First-principles data

monoclinic Ac4N2Se3 (C2/m, #12)
functional: PBEsol
average volume per atom: 27 A^3/atom

scheelite-type ScVO4 (I41/a), -0.75% biaxial strain in the (001) plane
functional: r2SCAN
average volume per atom: 10 A^3/atom
measured: unstrained ScVO4 (I41/amd): volume = 11.79 Å³/atom (296 K, diffraction)

rhombohedral In5P2As2Sb (R3m, #160)
functional: PBEsol
average volume per atom: 28 A^3/atom

tetragonal BaZnSi3 (I4mm, #107)
functional: MACE-MPA-0 (machine-learned potential)
average volume per atom: 21 A^3/atom

purple plague (AuAl2), biaxially strained by +1.2% in the (001) plane
functional: r2SCAN-L
average volume per atom: 18 A^3/atom
measured: unstrained AuAl2 (Fm-3m): volume = 18.00 Å³/atom (diffraction)

monoclinic Sn2GePb5 (Pm, #6), biaxially strained by +3% in the (001) plane
functional: PET-OMat-S (machine-learned potential)
average volume per atom: 41 A^3/atom

BaCa2Ag (P4/mmm)
functional: vdW-DF-cx
average volume per atom: 35 A^3/atom

trigonal Al2WO6 (P-31m, #162)
functional: PET-OMat-S (machine-learned potential)
average volume per atom: 10 A^3/atom

orthorhombic GeSi2 (Imma, #74), ε_[010] = +0.5%, uniaxial
functional: PET-OMat-S (machine-learned potential)
average volume per atom: 21 A^3/atom

hexagonal FeGa2Si (P6_3/mmc, #194)
functional: r2SCAN+rVV10+SOC
average volume per atom: 13 A^3/atom

Bi3O4Br (P4/mmm)
functional: PBEsol
average volume per atom: 18 A^3/atom
measured: Bi3O4Br (Pnna): volume = 19.23 Å³/atom (diffraction)

Al2PAs (R3m)
functional: LDA
average volume per atom: 21 A^3/atom

tetragonal ordered Sn0.5Ge1.5C3 (I-4m2, #119)
functional: r2SCAN+rVV10+SOC
average volume per atom: 11 A^3/atom

In3AlN3P (P3m1)
functional: HSE06
average volume per atom: 16 A^3/atom

tetragonal ordered Sc0.5In0.5N (I4_1/amd, #141)
functional: rev-vdW-DF2
average volume per atom: 12 A^3/atom

hexagonal IrGa (P6_3/mmc, #194)
functional: LDA
average volume per atom: 15 A^3/atom
measured: IrGa (Pm-3m): volume = 13.55 Å³/atom (diffraction)

orthorhombic WCuIrRh (F222, #22)
functional: HSE06
average volume per atom: 14 A^3/atom

monoclinic LuScIn4S8 (C2/m, #12)
functional: r2SCAN
average volume per atom: 24 A^3/atom

rhombohedral NaBi2TaO6 (R3, #146), biaxially strained by -1.5% in the (10-10) plane
functional: AM05
average volume per atom: 14 A^3/atom

monoclinic La3YGePTe2 (Pm, #6)
functional: PBEsol
average volume per atom: 29 A^3/atom

orthorhombic ordered W0.75Mo1.25Ta (Imm2, #44)
functional: PBEsol
average volume per atom: 16 A^3/atom

tetragonal Mg2CuAlSe4 (I-42m, #121), biaxially strained by +3% in the (100) plane
functional: r2SCAN
average volume per atom: 24 A^3/atom

Cd5STe4 (R3m)
functional: LDA
average volume per atom: 32 A^3/atom

tetragonal SrSeO4 (I4_1/a, #88), biaxially strained by -2.25% in the (001) plane
functional: PET-MAD-S 1.6 (machine-learned potential)
average volume per atom: 14 A^3/atom
measured: unstrained SrSeO4 (P21/c): volume = 14.52 Å³/atom (diffraction)